Calculated properties

Q: What does PET-OMat-S (machine-learned potential) give for Pd2AuSn4 (R-3m)?
A: The formation enthalpy is -0.4 eV atom⁻¹.

Q: What does OFR2 give for tetragonal Ti₂Ni₁₂AlGa (I4/mmm) (remark: doubtful: it includes the strain energy of another functional's geometry)?
A: The formation enthalpy is -0.4 eV atom⁻¹.

Q: What does DFT (r2SCAN) give for orthorhombic Cs₂CdPb (Cmcm)?
A: The formation enthalpy is -0.3 eV atom⁻¹.

Task: estimate the DFT (LDA) result for tetragonal Rb₂CuAuI₆ (I4/mmm) (remark: doubtful: it includes the strain energy of another functional's geometry).
Answer: formation enthalpy -0.9 eV atom⁻¹

Q: What does DFT (r2SCAN) give for tetragonal Nb₅Ga₃ (I4/mcm)?
A: The formation enthalpy is -0.4 eV atom⁻¹.
Experiment gives Nb5Ga3 (I4/mcm) a formation enthalpy of -212 kJ/mol (give or take 0.018, by direct synthesis calorimetry).

Task: estimate the SCAN result for orthorhombic CaCrO₄ (Imma) (remark: doubtful: it includes the strain energy of another functional's geometry).
Answer: formation enthalpy -2.5 eV atom⁻¹
Experiment gives CaCrO4 (tetragonal, I41/amd) a formation enthalpy of -1379 kJ/mol, or -2.382 eV/atom.

Q: What does SevenNet-0+D3(BJ) (machine-learned potential) give for monoclinic LaY₂Sc₃O₉ (Cm)?
A: The formation enthalpy is -3.6 eV atom⁻¹.

Task: estimate the DFT-PBEsol result for trigonal Cs₂PbF₆ (P3̄m1).
Answer: formation enthalpy -2.4 eV atom⁻¹

Task: estimate the hybrid DFT (HSE06) result for trigonal Cd₂HgSeTe₂ (P3m1).
Answer: formation enthalpy -0.5 eV atom⁻¹

Q: What does DFT-PBEsol give for La3Pd2Sn4 (C2/m)?
A: The formation enthalpy is -0.9 eV atom⁻¹.

Task: estimate the SCAN+rVV10 result for monoclinic Cs₃RbSn₄Bi₄ (Cm) (remark: doubtful: it includes the strain energy of another functional's geometry).
Answer: formation enthalpy -0.4 eV atom⁻¹

Q: What does r2SCAN+D3(BJ)+SOC give for tetragonal La₄YIn₅ (P4/mmm) (remark: doubtful: it includes the strain energy of another functional's geometry)?
A: The formation enthalpy is -0.7 eV atom⁻¹.

Task: estimate the DFT (LDA) result for Ag6GeSO8 (I41/amd) (remark: doubtful: it includes the strain energy of another functional's geometry).
Answer: formation enthalpy -0.9 eV atom⁻¹

Task: estimate the hybrid DFT (HSE06) result for cubic ZrRuCoGa (F4̄3m) (remark: doubtful: it includes the strain energy of another functional's geometry).
Answer: formation enthalpy -0.6 eV atom⁻¹

Task: estimate the MS0 result for hexagonal CaIrSn (P6̄2m) (remark: doubtful: it includes the strain energy of another functional's geometry).
Answer: formation enthalpy -0.5 eV atom⁻¹

Task: estimate the vdW-DF-cx result for triclinic InSO₃H (P1̄).
Answer: formation enthalpy -1.1 eV atom⁻¹

Q: What does MS-PBEl give for hexagonal Fe₆GeGa (P6̄m2) (remark: doubtful: it includes the strain energy of another functional's geometry)?
A: The formation enthalpy is -0.2 eV atom⁻¹.

Q: What does DFT (LDA) give for ellisite (Tl₃AsS₃) (remark: doubtful: it includes the strain energy of another functional's geometry)?
A: The formation enthalpy is -0.3 eV atom⁻¹.

Q: What does rev-vdW-DF2 give for a sheet of monoclinic WMo₂Se₄Te₂ (Cm) (1 layer)?
A: The formation enthalpy is -0.4 eV atom⁻¹.

Q: What does PET-OMAD-S (machine-learned potential) give for Sr8Te5Se (C2/m)?
A: The formation enthalpy is -1.5 eV atom⁻¹.

Q: What does DFT (r2SCAN) give for orthorhombic Mo₂W₆Cr (Immm)?
A: The formation enthalpy is 0.1 eV atom⁻¹.

Q: What does DFT (r2SCAN) give for rhombohedral Sr₃LiAu₂Sn₃ (R32)?
A: The formation enthalpy is -0.7 eV atom⁻¹.

Q: What does SCAN+rVV10 give for NaCdAs (F-43m) (remark: doubtful: it includes the strain energy of another functional's geometry)?
A: The formation enthalpy is -0.4 eV atom⁻¹.

Task: estimate the DFT (LDA) result for monoclinic CaRu₂S₅O (Cm) (remark: doubtful: it includes the strain energy of another functional's geometry).
Answer: formation enthalpy -1.0 eV atom⁻¹

Q: What does DFT (r2SCAN) give for YZrCo2 (P4/mmm) (remark: doubtful: it includes the strain energy of another functional's geometry)?
A: The formation enthalpy is -0.2 eV atom⁻¹.

Q: What does PET-OMAD-S (machine-learned potential) give for KHS (Pmc21)?
A: The formation enthalpy is -0.8 eV atom⁻¹.
Measurements on KHS (R-3m) find a formation enthalpy of -265.1 kJ/mol, or -0.91586 eV/atom (298 K).

Task: estimate the hybrid DFT (HSE06) result for orthorhombic LaPt₃Al₂ (Cmcm) (remark: doubtful: it includes the strain energy of another functional's geometry).
Answer: formation enthalpy -1.2 eV atom⁻¹

Task: estimate the TPSS result for cubic PtBiAs (P2₁3) (remark: doubtful: it includes the strain energy of another functional's geometry).
Answer: formation enthalpy -0.3 eV atom⁻¹

Q: What does TM give for tetragonal Ta₂Pt (I4/mmm) (remark: doubtful: it includes the strain energy of another functional's geometry)?
A: The formation enthalpy is -0.4 eV atom⁻¹.

Q: What does DFT-PBEsol give for Ag3BiTe4 (Pmn21)?
A: The formation enthalpy is 0.0 eV atom⁻¹.

Q: What does r2SCAN+SOC give for orthorhombic Ta₅Rh (Cmmm) (remark: doubtful: it includes the strain energy of another functional's geometry)?
A: The formation enthalpy is -0.2 eV atom⁻¹.

Q: What does PET-OMat-S (machine-learned potential) give for trigonal Fe₅Si (P3̄m1)?
A: The formation enthalpy is -0.2 eV atom⁻¹.